Compound, Space group, Case, Method, Result, experiment
antifluorite lithia, -, +2.25% shear deformation between [001] and [110], GW (G0W0@PBE), calculated direct band gap 7.830 eV, -
LiF, Fm-3m, -, PET-MAD-S 1.6 (machine-learned potential), volume per atom 8 Å^3/atom, volume 8.17 Å³/atom (diffraction)
GaBP2, P3m1, (0001)-plane biaxial strain: +2%, PBEsol, lattice parameter a 3.557 Å; c-axis lattice parameter 5.876 Å; crystallographic density D_x 3.675 g cm⁻³; nearest-neighbor distance averaged over all atoms 2.090 Å; minimum distance from P to its nearest neighbors 1.976 Å; maximum distance from P to its first-shell neighbors 2.338 Å, -
CsCl-type ruthenium monoaluminide, -, -, RPBE, D(E) averaged from about 0.4 eV below to about 0.4 eV above E_F 0.746 states/eV per atom, -
cubic double perovskite barium zinc tungstate, -, at a pressure of 8 GPa, PET-OMat-S (machine-learned potential), isotropic average of the lattice thermal conductivity tensor at 300 K 5.522 W m⁻¹ K⁻¹; isotropic average of the lattice thermal conductivity tensor at 300 K in the absence of isotopic disorder 5.577 W m⁻¹ K⁻¹, -
rhombohedral aluminum trifluoride, -, at a pressure of 5 GPa, PBEsol, softest optical mode frequency at q = 0 (negative if unstable) 176.7 cm⁻¹; isotropic average of the lattice thermal conductivity tensor at 300 K 22.90 W m⁻¹ K⁻¹; lattice thermal conductivity perpendicular to the c axis at 300 K 19.08 W m⁻¹ K⁻¹; lattice thermal conductivity parallel to c (300 K) 30.55 W m⁻¹ K⁻¹; isotropic average of the lattice thermal conductivity tensor at 300 K in the absence of isotopic disorder 22.90 W m⁻¹ K⁻¹, "AlF3 (phase not stated): thermal conductivity 0.31 W/(m K) (cross-plane, 0.194-0.544 um film on sapphire)"
TiMo2 intermetallic, I4/mmm, -, PBE, volume per atom 16 Å^3/atom, -
BN, F-43m, "+2.4% uniaxial strain along [110], other dimensions held", non-SCC DFTB (tight binding), CBM effective mass 0.52 m₀, -